ZnSnO$_{2}$ in #99 by PBE+D3(BJ) (remark: doubtful: the cell is unstable against strain in DFT) → C$_{11}$ 90.61 GPa, C$_{12}$ 83.86 GPa, C$_{13}$ 9.66 GPa, C$_{33}$ 20.52 GPa, C$_{44}$ -5.17 GPa
zinc-blende BP in #216, uniaxial strain ε = -1% along [111] by DFT (PBEsol) → wavenumber of the lowest-lying optical phonon at the Brillouin zone centre (negative if imaginary) 814.1 cm-1, average ε$_{∞}$ 9.306; vs experiment: unstrained BP (zinc-blende, F-43m): electronic permittivity 8.2
Si$_{3}$GeSn$_{2}$ in #44, uniaxial strain ε = -1.5% along [010] by r2SCAN+rVV10 → N(E) within ~0.2 eV of E$_{F}$ 0.031 states/eV per atom
Ge$_{2}$Si$_{3}$C$_{3}$Sn$_{2}$ in #160, -2% equibiaxial strain in (0001) by DFT-LDA (remark: doubtful: the k-mesh, or the interpolation on it, may be too coarse) → N(E) within ~0.2 eV of E$_{F}$ 0.104 states/eV per atom
δ-AuSn in P63/mmc by DFT (PBE) → V/N 24.2 Å³/atom; vs experiment: volume 22.35 Å³/atom (diffraction)
Ga2LuAlO6 in R3, -2% uniaxial strain along [0001] by DFT (PBE) → V/N 10.4 Å³/atom
GeSi$_{2}$N$_{4}$ in #6, -1.5% equibiaxial strain in (100) by DFT (PBE) → effective mass of electrons 0.41 m_0
Pt8GeSi7 in Pm, -1.5% biaxial strain in the (100) plane by DFT (PBEsol) → distance from platinum to the furthest atom in its first coordination sphere 2.977 Å, lattice strain Δd/d$_{0}$ of the (100) planes 1.624 %
CoAuSn$_{8}$ in #21 by MACE-MPA-0 (machine-learned potential) → V/N 24.2 Å³/atom
Au$_{3}$Cd in #221 by r2SCAN meta-GGA (remark: doubtful) → average Fermi velocity 11.71 10⁵ m/s
InNbO$_{4}$ in #65 by HSE06@PBE → calculated bandgap 4.05 eV
GeBi$_{2}$Te$_{4}$, 2D sheet, biaxial in-plane strain ε = +6% by PET-MAD-S 1.6 (machine-learned potential) → strain energy E$_{s}$ 39.28 meV atom⁻¹, mean normal membrane stress (tension positive) 4.102 N/m
CuPt-type InGaAs$_{2}$ by DFT (PBEsol) → lattice constant a 4.155 Å, cell length c 20.43 Å, calculated density 5.454 g/cm^3, average nearest-neighbor distance 2.499 Å
InS in #160 by GLLB-SC → calculated direct band gap 1.743 eV; vs experiment: InS (orthorhombic, Pnnm): smallest direct gap 2.58 eV (single crystal, 10 K, optical absorption)
Ba$_{2}$HfO$_{4}$ in #139 by PBE0@PBE → calculated direct band gap 6.000 eV
Ca$_{2}$AgBiO$_{4}$ in #26 by MACE-MPA-0 (machine-learned potential) → formation energy -1.84 eV atom⁻¹
full-Heusler TiFe$_{2}$Sn, -2.4% equibiaxial strain in (001) by DFT (PBEsol) → V/N 12.9 Å³/atom; vs experiment: unstrained TiFe2Sn (Fm-3m): volume 14.01 Å³/atom (diffraction)
Nb2O5 in Cmmm, +1% uniaxial strain along [001] by DFT (PBEsol) → calculated direct band gap 2.155 eV; vs experiment: unstrained Nb2O5 (orthorhombic T-phase, Pbam): band gap 3.42 eV (powder, UV-vis spectroscopy)
Ti$_{4}$GeSi$_{7}$ in #5, uniaxial strain ε = -1.2% along [001] by DFT (PBE) → distance from germanium to the furthest atom in its first coordination sphere 2.820 Å, mean transverse strain ε$_{trans}$ 0.219 %
Ge$_{2}$TiZrO$_{6}$ in #123 by r2SCAN meta-GGA → formation energy -2.15 eV atom⁻¹
PbSn$_{4}$S$_{5}$ in #139, +0.75% equibiaxial strain in (001) by PET-OMAD-S (machine-learned potential) → V/N 24.4 Å³/atom
LiSbTe$_{2}$ in #164, uniaxial strain ε = -2% along [0001] by HSE06@PBE → calculated bandgap 0.87 eV
Nb$_{2}$RuCu in #123, [001] axis strained by -3%, remaining dimensions unchanged by DFT (PBEsol) → N(E) within ~0.2 eV of E$_{F}$ 0.772 states/eV per atom, average Fermi velocity 3.140 10⁵ m/s, strain energy E$_{s}$ 11.71 meV atom⁻¹, tension-positive uniaxial stress -8.244 GPa
RbCs$_{3}$BrICl$_{2}$ in #123 by DFT (PBEsol) → formation energy -1.85 eV atom⁻¹
CrSbS$_{3}$, 2D sheet, biaxial in-plane strain ε = +1.2% by WC → total magnetic moment per atom 0.60 μ_B/atom
Li$_{2}$SrSnS$_{4}$ in #121 by DFT (PBEsol) (remark: doubtful) → effective mass of electrons 0.67 m_0
PbO, 2D sheet by r2SCAN meta-GGA → electron affinity 1.74 eV
Sc$_{4}$N$_{3}$F$_{3}$ in #5 by SevenNet-0 (machine-learned potential) → VRH shear modulus G 45.03 GPa, Young's modulus (Voigt–Reuss–Hill average) 119.6 GPa, polycrystalline Poisson's ratio ν (Hill average) 0.328, isotropic aggregate V$_{P}$ 7.034 km s⁻¹, S-wave velocity of the polycrystalline material 3.555 km s⁻¹, θ$_{D}$^el 504.7 K
Ru$_{4}$SbP in #99 by DFT (PBEsol) → N(E) within ~0.2 eV of E$_{F}$ 0.928 states/eV per atom
ZrSiO$_{4}$ in #125 by DFT (PBE) → formation energy -2.96 eV atom⁻¹; vs experiment: ZrSiO4 (phase not stated): formation enthalpy -2033.4 kJ/mol (298 K)
Ni$_{2}$PdCuSn$_{4}$ in #10 by SevenNet-l3i5 (machine-learned potential) (remark: without LO-TO splitting) → highest-frequency Γ mode without LO–TO splitting 247 cm-1
HfSnO$_{4}$ in #65, uniaxial strain ε = -1% along [010] by PET-MAD-S 1.6 (machine-learned potential) (remark: without LO-TO splitting) → highest-frequency Γ mode without LO–TO splitting 790 cm-1